DFT results

Task: estimate the LDA (VWN) result for Ti2NbGe6 [C222, #21].
Answer: electronic DOS in a window of about ±0.2 eV centered on the Fermi energy 0.362 states/eV per atom

Q: What does DFT-PBEsol give for La2RhTe [R-3m, #166]?
A: The E_form is -1.07 eV atom⁻¹.

Q: What does DFT (LDA) give for Ca4Pd4ZnAg [C2/m]?
A: The electronic DOS in a window of about ±0.4 eV centered on the Fermi energy is 0.384 states/eV per atom.

Q: What does optB86b-vdW give for Au2HgSiS3Te [Cm] (remark: doubtful: it relaxed to a cell whose proportions differ from the given one's by over 8%)?
A: The computed energy band gap is 0.09 eV.

Q: What does PBEsol+SOC give for NaLuO2 [R3m] (on the lattice of NaScO2)?
A: The computed energy band gap is 3.72 eV.

Q: What does DFT-PBEsol give for ZnPbF6 [R-3, #148] (uniaxial [1-100] strain of +2%)?
A: The computed energy band gap is 1.92 eV.

Q: What does AM05 give for zircon-type LuVO4 [I41/amd, #141]?
A: The mean atomic volume is 12.8 Å³ per atom.
In experiments on LuVO4 (I41/amd), the volume is 12.80 Å³/atom (298 K, diffraction).

Q: What does Stillinger-Weber (force field) give for Hg2SeTe [P3m1, #156] (uniaxial [1-100] strain of +2.25%, laterally clamped)?
A: The lowest zone-centre optic mode frequency (negative when imaginary) is 27.84 cm-1.

Task: estimate the rev-vdW-DF2 result for Pt3Zn [Cmmm, #65].
Answer: E_form -0.32 eV atom⁻¹

Task: estimate the DFT-r2SCAN result for BeCN2 [I-4m2, #119].
Answer: mean atomic volume 9.5 Å³ per atom

Q: What does DFT-r2SCAN give for α-WC?
A: The unit-cell edge length a is 2.912 Å, the lattice parameter c is 2.836 Å, the mass density is 15.61 g cm⁻³, the mean nearest-neighbor separation is 2.199 Å and the mean separation ⟨d⟩ between carbon and its 6 closest neighbors is 2.199 Å.
In experiments on it, a = 2.906, c = 2.837 Å (WC type) and the density is 15.63 g/cm³ (given as specific gravity).

Q: What does r²SCAN+D3(BJ) give for LiZn2InO4 [I-42m, #121]?
A: The mh* (harmonic average over directions) is 0.720 m₀.